First-principles data

Q: What does DFT-PBEsol give for AuTlTe2 [I-4m2] (-2.25% biaxial strain in the (001) plane) (remark: without LO-TO splitting)?
A: The ω_max(Γ) is 139 cm^-1.

Task: estimate the DFT-PBEsol result for Pd2GeSi [Pmn21] (-1% biaxial strain parallel to (010)).
Answer: unit cell dimension a 3.399 angstrom, unit cell dimension b 5.797 angstrom, c 6.110 angstrom, ρ_calc 8.649 g/cm3, average nearest-neighbor distance 2.469 angstrom and shortest Si nearest-neighbour distance 2.426 angstrom

Task: estimate the rev-vdW-DF2 result for GeSb4Se4 [P-3m1].
Answer: atomic volume 27.0 Å^3/atom

Task: estimate the LDA+SOC result for Te [Pm-3m] (at a pressure of 1.5 GPa).
Answer: calculated band gap 0.00 eV
In the lab, Te (P3121) shows a band gap of 0.34 eV (at 10 K, by optical absorption, on a single crystal).

Task: estimate the PBE+D3(BJ) result for MoWS2Te2 [P-6m2] (shear strain of +2.25% between the [11-20] and [0001] directions).
Answer: E_strained − E_unstrained 0.825 meV per atom and shear stress σs 0.570 GPa

Task: estimate the HSE06@PBE result for a 2D form of GaP.
Answer: CBM depth below vacuum 3.70 eV

Task: estimate the MACE-MPA-0 (machine-learned potential) result for NiAg2Al5 [Pmm2] (-2.4% biaxial strain in the (001) plane).
Answer: atomic volume 15.4 Å^3/atom

Task: estimate the rev-vdW-DF2 result for Pt5S7Se3 [P3m1] (P3m1-ordered, unlike-pair fraction 30%).
Answer: DOS near EF (about ±0.4 eV) 0.174 states/eV per atom and energy difference ΔE with respect to the P3m1 arrangement having 20% dissimilar-atom pairs -0.744 meV per atom

Q: What does HSE06@PBE give for AgNaGeS3 [P21]?
A: The calculated band gap is 2.60 eV.

Task: estimate the rev-vdW-DF2 result for Hf3GeSn2 [P-6m2].
Answer: E_form -0.20 eV atom⁻¹

Q: What does DFT-PBEsol give for Ag4BN2Cl [P4/mmm]?
A: The min. optical phonon freq. at Γ (imag. as negative) is 37.02 cm^-1.

Q: What does PBE+D3(BJ) give for Al2TeSe [R3m]?
A: The E_form is -0.44 eV atom⁻¹.